Simulation summary

GaBP$_2$ [No. 115], +3% (001) biaxial strain
functional: HSE06@PBE
theoretical band gap: 1.40 eV

Pt2Al3 [P-3m1], -0.5% uniaxial strain along [0001]
functional: r²SCAN
DOS near E$_F$ (about ±0.2 eV): 0.165 states/eV per atom
directionally averaged bare plasma frequency: 5.544 eV
Drude plasma frequency for light polarized in the basal plane: 6.058 eV
free-carrier plasma energy in the c direction: 4.338 eV
product of resistivity and electron mean free path, averaged over directions: 17.22 10⁻¹⁶ Ω m²
ab-plane ρ × λ: 14.41 10⁻¹⁶ Ω m²

PtS [No. 131], -0.75% uniaxial deformation along [001]
functional: GFN1-xTB (tight binding)
remark: doubtful: it relaxed to a cell whose proportions differ from the given one's by over 8%
volume per atom: 18.7 Å^3/atom
expt.: unstrained PtS (P42/mmc): volume 18.36 Å³/atom (diffraction)

3C-SiC [F-43m], -3% uniaxial strain along [001]
functional: GFN1-xTB (tight binding)
directionally averaged hole effective mass (harmonic mean): 0.752 mₑ
E(ε) − E(0): 7.723 meV per atom
σ (uniaxial, tension positive): -7.172 GPa
expt.: unstrained SiC (3C, F-43m): hole mass 0.45 m_e

HfSiC$_2$ [No. 156]
functional: PBEsol
CBM effective mass: 0.34 mₑ

hexagonal NiSe
functional: PBEsol
Debye temperature from elastic constants: 272.8 K

TaRuRhAl [No. 99]
functional: PBEsol
bulk modulus B: 235 GPa

Al, +2% uniaxial deformation along [001]
functional: MEAM (force field)
E(ε) − E(0): 1.409 meV per atom
σ (uniaxial, tension positive): 1.358 GPa

RuO2 [P42/mnm]
functional: MACE-MPA-0 (machine-learned potential)
volume per atom: 11.0 Å^3/atom
expt.: volume 10.46 Å³/atom (diffraction)

AgAu$_2$ [No. 140]
functional: PBEsol
volume per atom: 17.9 Å^3/atom

D022 TiAl3 [I4/mmm]
functional: vdW-DF-C09
volume per atom: 15.8 Å^3/atom

RuMg [No. 187]
functional: PET-MAD-S 1.6 (machine-learned potential)
lowest ω$_{opt}$(Γ) (< 0 if imaginary): 149.0 1/cm